DFT results

[r2SCAN, with faces that a learned potential relaxed and DFT didn't] KBa3Hf2TaO10 in P4/mmm: formation energy of a 5 nm nanoparticle from MLIP-relaxed slabs (no DFT relaxation) = -3.238 eV atom⁻¹
[r2SCAN meta-GGA] Ni3Pd intermetallic in P63/mmc: maximum local magnetic moment = 0.85 μ_B, μ_0M_s = 0.64 T, absolute value of the spin polarization at E_F = 80 %, magnetic energy difference ΔE = E_other − E_FM (lowest-energy other order) = 35 meV per magnetic atom; vs measured: Ni0.75Pd0.25 (alloy, Fm-3m): saturation moment per atom 0.59 μB
[r2SCAN+rVV10] potassium cadmium telluride (K2CdTe) in Fm-3m: mass per unit volume = 3.75 g/cm^3, crystal binding energy relative to isolated atoms = 2.14 eV atom⁻¹
[HSEsol] LaTaO4 in C2/c: clamped-ion dielectric permittivity ε(∞) = 4.15, lowest zone-center optical phonon frequency = 106 1/cm, frequency of the highest optical mode at the Γ point (LO–TO splitting included) = 842 1/cm; vs measured: LaTaO4 (monoclinic P21/c): electronic permittivity 4.63 (ceramic, 300 K, infrared reflectivity fit)
[HSE06 hybrid DFT] zirconium titanium oxide (Zr2TiO6) in P42/mnm: net magnetization = 0.00 μB per atom
[r2SCAN meta-GGA] Ba2La2FeCrTi2O12 in Pm, (001) surface: surface formation energy = 1.21 J/m^2
[r2SCANh] lithium actinium silver oxide (LiAc2AgO4) in P4/mmm: theoretical smallest direct band-gap energy E_g,dir = 3.25 eV, theoretical band gap in the presence of spin-orbit coupling = 1.97 eV, mass per unit volume = 8.17 g/cm^3, decomposition energy (negative if stable) = 84 meV per atom
[r2SCAN meta-GGA] tantalum iridium germanide (TaIrGe) in F-43m: mass per unit volume = 13.82 g/cm^3, decomposition energy (negative if stable) = -194 meV per atom, crystal binding energy relative to isolated atoms = 6.99 eV atom⁻¹
[DD-RSH-CAM with spin-orbit coupling] NaLaTi2O6 (sodium lanthanum titanate) in Cmcm: theoretical band-gap energy = 4.46 eV
[HSE06 hybrid DFT] Hf2B2O7 in P21/m: E_f = -3.11 eV atom⁻¹
[r2SCAN+U] indium vanadium oxide (In2V2O7) in C2/m (remark: the magnetic order is undecided): maximum local magnetic moment = 0.87 μ_B, μ_0M_s = 0.16 T, magnetic energy difference ΔE = E_other − E_FM (lowest-energy other order) = -0.1 meV per magnetic atom
[r2SCAN meta-GGA] Ti4Co7Ge in P-3m1: net magnetization = 0.00 μB per atom
[r2SCAN meta-GGA] nickel aluminum germanide (Ni5Al4Ge2) in P-3m1, (0001) face, slab: large: r2SCAN-calculated chlorine adsorption energy ΔE_Cl = -0.40 eV
[r2SCAN+rVV10] Ba4Zn5As4O3 in Pmna: E_f = -1.45 eV atom⁻¹
[HSE06 hybrid DFT] Cd2AlPaO6 in P21/c: theoretical smallest direct band-gap energy E_g,dir = 3.94 eV
[r2SCAN+rVV10] ThNTe3 in P4/nmm: mass per unit volume = 7.25 g/cm^3, decomposition energy (negative if stable) = 117 meV per atom, crystal binding energy relative to isolated atoms = 4.67 eV atom⁻¹, D(E_F) = 0.28 per eV per atom